Computed values

When BaCaSi (space group Pnma) is calculated with LAK, the theoretical density is 3.41 g/cm3.

We ran r2SCAN+rVV10 on tetradymite-type Bi₂Te₂Se and found that its formation energy from the elements is -0.3 eV/atom. In experiments on it, the formation enthalpy is -112 kJ/mol.

When AgIn5Te8 (space group P-42m) is calculated with r2SCAN+rVV10, the formation energy from the elements is -0.4 eV/atom. When it is measured, the formation enthalpy is -507 kJ/mol (at 298 K, by electromotive force measurements).

We ran at 1064 nm, r2SCAN carried to HSE06's gap by Miller's rule on monoclinic F1 H3 O7 Sc4 (space group Cm, #8) (wavelength: 1064) and found that its largest effective NLO coefficient among phase-matching directions at 1064 nm is 4.04 pm/V, its squared phase-matched non-linear coefficient over refractive index cubed at 1064 nm is 2.48 pm²/V², its powder SHG coefficient at 1064 nm is 2.92 pm/V and its largest nonlinear optical coefficient d at 1064 nm with all waves polarised in the same direction is 4.37 pm/V.

We ran r2SCAN, with a core hole on beta-SnWO₄ (element: O) and found that its mean O 1s core-level binding energy from core-hole calculations is 529.19 eV and its largest O 1s core-level shift between any two sites is 0.28 eV.

We ran HSE06 on CsCu2I3 (space group Cmcm) and found that its formation energy from the elements is -0.8 eV/atom.

We ran r2SCAN on α-NaVO3 (space group C2/c) and found that its net magnetization is 0.0 Bohr magnetons per atom.

We ran PBEsol+U, of the electrons alone, at long wavelengths on monoclinic CuF2 (space group P21/c) and found that its optical birefringence is 0.140 and its real part of the refractive index is 1.701.

When Tl3(SO4)F (space group P-43m) is calculated with HSE06, the calculated minimum vertical gap between the valence and conduction bands is 4.22 eV.

When tetragonal O5 V2 (space group P4/n, #85) is calculated with r2SCAN+rVV10, the static ε_r is 31. Experiment gives O5 V2 (Pmmn) a static permittivity of 13.84.

We ran r2SCAN, of the electrons alone, at long wavelengths on B-type Ho₂O₃ and found that its real part of the refractive index is 2.013 and its optical birefringence is 0.040. Measurements on Ho2O3 (C2/m) find a refractive index of 2.03 (B, at 589 nm).

When rhombohedral BaTiO3 (space group R3m) (gap: G0W0, wavelength: 589, thickness: 500) is calculated with r2SCAN+rVV10 with independent particles and G0W0's gap, where absorption reaches 1 per μm (remark: by direct transitions alone, 0.36 eV above the indirect gap), the photon energy at which the absorption coefficient reaches 1 μm⁻¹ is 4.44 eV.

We ran G0W0 from r2SCAN, before the exciton on Sr4Al6O11Te (space group Cm) and found that its calculated fundamental gap from G0W0 without electron–hole interaction is 4.74 eV.

We ran r2SCAN on rhombohedral Cd1 Rb1 Sc1 Te3 (space group R-3m, #166) and found that its theoretical density is 4.97 g/cm3, its decomposition energy ΔE_d (compound minus competing phases) is 24 meV/atom and its atomisation energy per atom is 3.26 eV/atom.

We ran HSE06 on tetragonal Al1 Li1 Se4 Sn1 (space group I-4, #82) and found that its calculated band-gap energy is 2.5 eV.

We ran r2SCAN+rVV10 on hexagonal As1 Be1 Rb1 (space group P6₃/mmc, #194) and found that its net magnetization is 0.0 Bohr magnetons per atom.

We ran r2SCAN+rVV10 on monoclinic Br2 Te2 Zr1 (space group C2/m, #12) and found that its calculated minimum vertical gap between the valence and conduction bands is 0.42 eV.

We ran r2SCAN on cubic Au3 Ta1 Te4 (space group P-43m, #215) and found that its electronic dielectric constant is 9.66.

We ran HSE06 on orthorhombic O6 Sb2 W1 (space group Fmm2, #42) and found that its calculated band-gap energy is 3.2 eV. Experimentally, O6 Sb2 W1 (P-1) has a band gap of 2.42 eV (nanostructure, UV-vis absorption edge of a suspension).

When hexagonal Au2 Rb1 Zn3 (space group P6/mmm, #191) is calculated with r2SCAN, the formation energy from the elements is -0.2 eV/atom.

When LaRh (space group P63/mmc) is calculated with r2SCAN, the formation energy from the elements is -0.5 eV/atom. Experiment gives LaRh (Cmcm) a formation enthalpy of -113 kJ/mol, or -0.584 eV/atom (298 K, high temperature calorimetry).

When hexagonal Cu1 Na1 Te1 (space group P6₃/mmc, #194) is calculated with r2SCAN+rVV10 (remark: without LO-TO splitting), the highest Γ-point phonon frequency is 197 1/cm.

We ran r2SCAN on orthorhombic Ba1 Ca1 F4 (space group Cmc2₁, #36) and found that its volume is 18 A^3/atom.

We ran r2SCAN+rVV10 on triclinic F4 H3 N1 O1 (space group P1, #1) and found that its volume is 10 A^3/atom.

We ran r2SCAN on CaCdGe2N4 (space group I-4) and found that its m_h* along the heaviest direction is 2.24 m0, its energy separation between the highest and second-highest valence bands at the VBM k-point is 0.54 eV, its minimum interband spacing to the next-higher band over near-edge electron states is 2.23 eV and its smallest energy separation to the next band among states near the valence band maximum is 0.26 eV.

We ran PBEsol on orthorhombic La2 Yb1 (space group Immm, #71) and found that its logarithmic average phonon frequency ω_log is 7.0 meV, its defect-free London length λ_L is 79 nm, its clean-limit coherence length is 39 nm, its Fermi-surface variation of the superconducting energy gap Δ is 48 % and its λ_ep⟨(ħω)²⟩ is 56 meV².

When trigonal Ca1 F6 Na1 Y1 (space group P3, #143) is calculated with r2SCAN, the net magnetization is 0.0 Bohr magnetons per atom.

We ran r2SCAN+rVV10 on AgCuHgI2Br2 (space group C2) and found that its pressure dependence of the mean index of refraction d⟨n⟩/dP is 46.25 10⁻³ per GPa, its maximum stress-optic coefficient is 229.6 per TPa, its maximum acousto-optic figure of merit M_2 for longitudinal waves is 214.81 10⁻¹⁵ s³/kg and its maximum Brillouin figure of merit n⁷p²/(ρv) is 2630.6 10⁻⁹ m² s/kg.

We ran PBE0 on monoclinic B2 Cs1 O6 Ta1 (space group Cm, #8) and found that its calculated band-gap energy is 5.8 eV.

We ran r2SCAN on tetragonal Eu1 S2 (space group I4/mcm, #140) and found that its theoretical density is 5.32 g/cm3, its decomposition energy ΔE_d (compound minus competing phases) is 82 meV/atom, its atomisation energy per atom is 4.32 eV/atom and its DOS(E_F) is 0.06 per eV per atom.

When rhombohedral H2 Li1 Pd1 (space group R-3m, #166) is calculated with r2SCAN, the theoretical density is 5.41 g/cm3, the decomposition energy ΔE_d (compound minus competing phases) is 123 meV/atom, the atomisation energy per atom is 2.85 eV/atom and the DOS(E_F) is 0.10 per eV per atom.

When tetragonal Ac2 Mg1 O4 (space group I4/mmm, #139) is calculated with r2SCAN, the theoretical density is 8.76 g/cm3, the decomposition energy ΔE_d (compound minus competing phases) is 7 meV/atom and the atomisation energy per atom is 6.29 eV/atom.